Crystal, Space group, Method, Remark, Result, experiment
Rh2CuSi, #225, the RPA on formation and cohesion (on PBEsol's orbitals), -, ΔE_f^RPA -0.55 eV per atom; RPA atomization energy per atom 5.14 eV per atom, -
IrTe2, P-3m1, the RPA on formation and cohesion (on PBEsol's orbitals), -, ΔE_f^RPA -0.28 eV per atom, -
beta-niobium subnitride, -, the RPA on formation and cohesion (on PBEsol's orbitals), -, ΔE_f^RPA -0.97 eV per atom, "formation enthalpy -255.6 kJ/mol (298.15 K, combustion bomb calorimetry)"
Zn3BeS4, #121, the RPA on formation and cohesion (on PBEsol's orbitals), -, ΔE_f^RPA -1.05 eV per atom; RPA atomization energy per atom 3.20 eV per atom, -
CeTi2O6, #15, the RPA on formation and cohesion (on PBEsol's orbitals), from hcp Ti, ΔE_f^RPA -3.27 eV per atom, "CeTi2O6 (C2/m): formation enthalpy -2949 kJ/mol (298 K, oxide melt drop solution calorimetry)"
La2PtSi3, #69, the RPA on formation and cohesion (on PBEsol's orbitals), -, ΔE_f^RPA -1.01 eV per atom, -
NaScSe2, R-3m, the RPA on formation and cohesion (on PBE's orbitals), -, ΔE_f^RPA -1.81 eV per atom; RPA atomization energy per atom 4.14 eV per atom, -
TiNbN2, #160, the RPA on formation and cohesion (on PBE's orbitals), -, ΔE_f^RPA -1.41 eV per atom; RPA atomization energy per atom 6.62 eV per atom, -
Ca2NF, I41/amd, the RPA on formation and cohesion (on PBEsol's orbitals), -, ΔE_f^RPA -2.12 eV per atom; RPA atomization energy per atom 4.23 eV per atom, -
Li7Sn2, #164, the RPA on formation and cohesion (on PBEsol's orbitals), from white Sn, ΔE_f^RPA -0.42 eV per atom, "Li7Sn2 (Cmmm): formation enthalpy -360.9 kJ/mol (powder, calorimetry)"
TiS, P63/mmc, the RPA on formation and cohesion (on PBE's orbitals), -, ΔE_f^RPA -1.55 eV per atom; RPA atomization energy per atom 5.12 eV per atom, "formation enthalpy -271.96 kJ/mol (NiAs type, 298 K)"
Ni3In2, P63/mmc, the RPA on formation and cohesion (on PBEsol's orbitals), from fcc In, ΔE_f^RPA -0.16 eV per atom, -
Rh3H8, Pm-3m, the RPA on formation and cohesion (on PBE's orbitals), -, ΔE_f^RPA 0.12 eV per atom; RPA atomization energy per atom 3.07 eV per atom, -
ZrCu4Cd, #216, the RPA on formation and cohesion (on PBEsol's orbitals), from hcp Zr, ΔE_f^RPA -0.19 eV per atom, -
trinickel silicide, #221, the RPA on formation and cohesion (on PBEsol's orbitals), -, ΔE_f^RPA -0.40 eV per atom, formation enthalpy -149 kJ/mol (298 K)
ScGa, #123, the RPA on formation and cohesion (on PBEsol's orbitals), -, ΔE_f^RPA -0.59 eV per atom; RPA atomization energy per atom 3.73 eV per atom, -
LaB2N3, #36, the RPA on formation and cohesion (on PBEsol's orbitals), -, ΔE_f^RPA -1.27 eV per atom, -
BaCd2Sn2, #139, the RPA on formation and cohesion (on PBEsol's orbitals), from white Sn, ΔE_f^RPA -0.46 eV per atom, -
Na4ScO2F3, R-3m, the RPA on formation and cohesion (on PBEsol's orbitals), -, ΔE_f^RPA -2.99 eV per atom; RPA atomization energy per atom 4.42 eV per atom, -
CrB-type yttrium monosilicide, -, the RPA on formation and cohesion (on PBEsol's orbitals), -, ΔE_f^RPA -0.89 eV per atom; RPA atomization energy per atom 5.07 eV per atom, formation enthalpy -135 kJ/mol (298 K)
CsCl-type LaZn, Pm-3m, the RPA on formation and cohesion (on PBEsol's orbitals), -, ΔE_f^RPA -0.30 eV per atom, "formation enthalpy -60 kJ/mol (give or take 0.053, at 298 K, by solution calorimetry in tin)"
lithium fluoride, #136, the RPA on formation and cohesion (on PBE's orbitals), -, ΔE_f^RPA -3.10 eV per atom; RPA atomization energy per atom 4.16 eV per atom, "LiF (Fm-3m): formation enthalpy -3.197 eV/atom (single crystal, 298.15 K), cohesive energy 202.11 kcal/mol (single crystal, 0 K)"
lithium hexachlorozirconate, #162, the RPA on formation and cohesion (on PBEsol's orbitals), from hcp Zr, ΔE_f^RPA -2.00 eV per atom, -
Ti5Al11, #119, the RPA on formation and cohesion (on PBEsol's orbitals), from hcp Ti, ΔE_f^RPA -0.41 eV per atom, -